Computed values

1. gray antimony (Sb): LDA (remark: doubtful: the k-mesh, or the interpolation on it, may be too coarse) density of states within about 0.4 eV of the Fermi level 0.196 states/eV per atom
2. SrMnZrN3 in P21/m, (001) surface, 14.6 Å film: HSE06 (remark: doubtful: it includes the strain energy of another functional's geometry) surface energy 1.40 J/m²
3. Al4Ag5 in I4/mmm: PET-OMat-S (machine-learned potential) lowest optical phonon at the zone centre (negative if imaginary) 40.32 cm⁻¹
4. Al2NiFeIr2Zr2 in P-4m2: GAM (remark: doubtful) volume 15.4 Å³ per atom
5. SrCsN9 in C2/c, C_N (site 2 of 5), on 1 of 36 sublattice sites: r2SCAN theoretical widest gap near the Fermi level 2.366 eV, theoretical gap between filled and empty levels 1.200 eV
6. RuVNb4 in P4/mmm, (110) facet, 11.2-Å-thick slab: PBEsol work function 4.43 eV
7. Sr2GeS4 in P2_1/m, Lu_Sr (site 2 of 2), on 1 of 8 sublattice sites: WC net spin moment of the cell 0.994 μB, largest spin moment on one atom 0.212 μB
8. Al6CuAgNi2 in P3m1, (11-20) facet, 4.1-Å-thick slab: r2SCAN surface energy 1.39 J/m²
9. Ta5Ru in P4/mmm: HSE06 density of states within about 0.4 eV of the Fermi level 0.583 states/eV per atom
10. Ta2O5 in Cmmm, C_O (site 1 of 3), on 1 of 20 sublattice sites: PBEsol net spin moment of the cell 2 μB, largest spin moment on one atom 0.996 μB
11. A15 SnV3, Ir_V, on 1 of 24 sublattice sites: r2SCAN+SOC density of states within about 0.4 eV of the Fermi level 1.053 states/eV per atom
12. CdInSbSe, (11-20) film, about 9 Å thick (on the ordered crystal's own axes): PBEsol lattice constant a 7.687 Å, lattice constant b 7.766 Å, mean distance to the nearest neighbour 2.666 Å, height between the outermost atoms 7.754 Å
13. Cu6Pt in R-3: HSE06 density of states within about 0.4 eV of the Fermi level 0.232 states/eV per atom
14. Cr2SrK2O8 in R-3m, V_O (q = 0) (2-fold site), simulation box of 52 atoms: GAM net spin moment of the cell 2 μB, largest spin moment on one atom 1.831 μB
15. AlV3C2 in P6_3/mmc, B_C, on 1 of 16 sublattice sites: HSE06 substitution energy 0.32 eV
16. 211 MAX phase AlV2C: LDA density of states within about 0.4 eV of the Fermi level 0.557 states/eV per atom
17. Ac4SiGeI4 in P2/m: TASK (remark: doubtful) hole mass (harmonic mean over directions) 0.840 m_e
18. Al2WNb3C2 in P3m1, P_C (next to 6 Nb), on 1 of 8 sublattice sites: PBEsol substitution energy 1.62 eV
19. MgHf4InN2 in P-6m2, neutral Hf-on-In antisite, 32-atom cell: MS1 density of states within about 0.4 eV of the Fermi level 0.497 states/eV per atom
20. delafossite ScAgO2 in R-3m, (11-20) surface, 9.6 Å film: LDA theoretical band gap 2.20 eV [measured: bulk ScAgO2 (R-3m): optical gap 3.8 eV (powder, diffuse reflectance)]
21. Bi2HgSn2 in P4/mbm, (100) facet, 8.6-Å-thick slab: r2SCAN (remark: doubtful) work function 4.20 eV
22. Ga3Pt4Sr2As in C222, Ni_Pt (site 1 of 3), on 1 of 12 sublattice sites: PBEsol substitution energy 1.07 eV
23. Au5Hf in Cmmm: r2SCAN+D3(BJ) theoretical band gap 0.00 eV
24. Zn4Y2Mg in C2/m: LDA (remark: doubtful: it includes the strain energy of another functional's geometry) formation energy -0.33 eV per atom
25. WNb4C2N3 in P3m1, F_C (site 1 of 2), on 1 of 8 sublattice sites: PBEsol substitution energy -1.91 eV
26. NbTa2HfN4 in P3m1, Hf_Nb (q = 0), simulation box of 32 atoms: r2SCAN mean outward shift of the defect site's first shell of neighbours 0.022 Å, largest shift of a host atom 0.024 Å
27. Cd3SnS4 in I-42m: HSE06 theoretical band gap 1.97 eV
28. Ga6InP2As5 in Cm, V_Ga (q = 0) (site 6 of 6), pure-element reservoirs, 42-atom supercell: PBEsol (remark: doubtful) formation energy 3.12 eV
29. Mo6W3Nb in P2_1/m, (010) facet, 4.4-Å-thick slab: r2SCAN mean distance to the nearest neighbour 2.563 Å, distance between the film's outermost nuclei 2.227 Å, shortest distance between two atoms 2.543 Å
30. In4Mg9 in I4/m, V_In (q = 0), Mg-rich environment, 39 atoms per supercell: PBEsol (remark: doubtful) formation energy 0.82 eV
31. Pd4Al7Co in Immm, close pair: PBEsol density of states within about 0.4 eV of the Fermi level 0.544 states/eV per atom, spin polarisation near the Fermi level -26.37 %, net spin moment of the cell 2.505 μB, largest spin moment on one atom 1.444 μB
32. Ga3Al2PAs4 in Cm, (010) surface, 4.0 Å film: WC electron affinity 3.55 eV